First-principles data

1. KCuCl2 (space group P4/mmm): SevenNet-l3i5 (machine-learned potential) Voigt–Reuss–Hill shear modulus 12.17 GPa, VRH-averaged elastic modulus E 31.76 GPa, elastic modulus C11 43.18 GPa, elastic modulus C12 27.03 GPa, elastic modulus C13 12.25 GPa, elastic modulus C33 55.35 GPa
2. rutile FeF₂ (space group No. 136): r²SCAN Voigt–Reuss–Hill shear modulus 34.87 GPa, VRH-averaged elastic modulus E 94.85 GPa, max. atomic spin moment m_s 3.683 μ_B, isotropic Poisson ratio (VRH) 0.360, aggregate compressional wave velocity V_P 6.068 km s⁻¹ [experimental value: ordered moment 4.05 μB (for Fe, at a low temperature)]
3. rhombohedral Ga₇PAs₅Sb (space group No. 160): PET-OMAD-S (machine-learned potential) Voigt–Reuss–Hill shear modulus 35.94 GPa, VRH-averaged elastic modulus E 90.50 GPa, isotropic Poisson ratio (VRH) 0.259, Vickers hardness (empirical model) 5.428 GPa, aggregate compressional wave velocity V_P 4.603 km s⁻¹, shear sound speed (polycrystalline) 2.625 km s⁻¹
4. Co3PdNi2 (space group P3m1): EAM (force field) Voigt–Reuss–Hill shear modulus 63.79 GPa, VRH-averaged elastic modulus E 170.6 GPa, elastic modulus C11 277.3 GPa, elastic modulus C12 129.4 GPa, elastic modulus C13 112.1 GPa, elastic modulus C33 308.4 GPa
5. In3P2Sb (space group I-4m2): PBEsol (remark: doubtful) Voigt–Reuss–Hill shear modulus 23.70 GPa, VRH-averaged elastic modulus E 62.47 GPa, elastic modulus C11 88.82 GPa, elastic modulus C12 38.30 GPa, elastic modulus C13 45.37 GPa, elastic modulus C33 79.88 GPa
6. rhombohedral HgCdSTe (space group No. 160): MACE-MPA-0 (machine-learned potential) Voigt–Reuss–Hill shear modulus 13.29 GPa, VRH-averaged elastic modulus E 35.80 GPa, elastic modulus C11 59.40 GPa, elastic modulus C12 28.57 GPa, elastic modulus C13 26.52 GPa, elastic modulus C33 69.03 GPa
7. In4Sb3P (space group P-43m): LDA Voigt–Reuss–Hill shear modulus 24.11 GPa, VRH-averaged elastic modulus E 62.50 GPa, elastic modulus C11 73.18 GPa, elastic modulus C12 40.11 GPa, elastic modulus C44 31.04 GPa, isotropic Poisson ratio (VRH) 0.296
8. monoclinic ScInAl₂N₄ (space group No. 10): PBEsol Voigt–Reuss–Hill shear modulus 146.6 GPa, VRH-averaged elastic modulus E 360.7 GPa, isotropic Poisson ratio (VRH) 0.231, aggregate compressional wave velocity V_P 8.682 km s⁻¹, shear sound speed (polycrystalline) 5.137 km s⁻¹
9. Fe2PtPd (space group P4/mmm): EAM (force field) Voigt–Reuss–Hill shear modulus 58.46 GPa, VRH-averaged elastic modulus E 159.1 GPa, elastic modulus C11 293.2 GPa, elastic modulus C12 117.5 GPa, elastic modulus C13 169.8 GPa, elastic modulus C33 212.5 GPa
10. trigonal AlYO₃ (space group No. 156): MACE-MPA-0 (machine-learned potential) (remark: doubtful: it relaxed to a cell whose proportions differ from the given one's by over 8%) Voigt–Reuss–Hill shear modulus 43.47 GPa, VRH-averaged elastic modulus E 111.0 GPa, elastic modulus C11 259.8 GPa, elastic modulus C12 105.3 GPa, elastic modulus C13 28.99 GPa, elastic modulus C33 73.78 GPa
11. trigonal LiNiGaCl₆ (space group No. 163): MACE-MPA-0 (machine-learned potential) (remark: not the ground state) Voigt–Reuss–Hill shear modulus 20.28 GPa, VRH-averaged elastic modulus E 52.63 GPa, elastic modulus C11 65.63 GPa, elastic modulus C12 30.79 GPa, elastic modulus C13 29.04 GPa, elastic modulus C33 82.12 GPa
12. Ag (space group Fm-3m): GFN1-xTB (tight binding) Voigt–Reuss–Hill shear modulus 21.01 GPa, VRH-averaged elastic modulus E 59.33 GPa, elastic modulus C11 129.8 GPa, elastic modulus C12 103.6 GPa, elastic modulus C44 28.87 GPa, isotropic Poisson ratio (VRH) 0.412 [experimental value: shear modulus 30 GPa (fcc), Young's modulus 75 GPa (fcc), C11 122.2 GPa (fcc, single crystal, 298 K), C12 93.4 GPa (fcc, 298 K), C44 46 GPa (fcc, single crystal), Poisson's ratio 0.37 (polycrystal, 295 K)]
13. trigonal Ge₇Sn (space group No. 156): PBEsol Voigt–Reuss–Hill shear modulus 38.41 GPa, VRH-averaged elastic modulus E 95.59 GPa, elastic modulus C11 115.5 GPa, elastic modulus C12 40.12 GPa, elastic modulus C13 28.54 GPa, elastic modulus C33 135.7 GPa
14. cubic CdZn₃O₄ (space group No. 215): MACE-MPA-0+D3(BJ) (machine-learned potential) Voigt–Reuss–Hill shear modulus 30.90 GPa, VRH-averaged elastic modulus E 85.52 GPa, elastic modulus C11 143.1 GPa, elastic modulus C12 112.4 GPa, elastic modulus C44 49.22 GPa
15. trigonal ScInN₂ (space group No. 164): MACE-MPA-0 (machine-learned potential) Voigt–Reuss–Hill shear modulus 107.6 GPa, VRH-averaged elastic modulus E 266.2 GPa, elastic modulus C11 341.5 GPa, elastic modulus C12 101.5 GPa, elastic modulus C13 81.47 GPa, elastic modulus C33 308.6 GPa
16. InSbO2S2 (space group Cmmm): PET-MAD-S 1.6 (machine-learned potential) Voigt–Reuss–Hill shear modulus 40.49 GPa, VRH-averaged elastic modulus E 105.4 GPa, isotropic Poisson ratio (VRH) 0.301, aggregate compressional wave velocity V_P 5.188 km s⁻¹, shear sound speed (polycrystalline) 2.765 km s⁻¹, elastic Debye temperature θ_D 355.0 K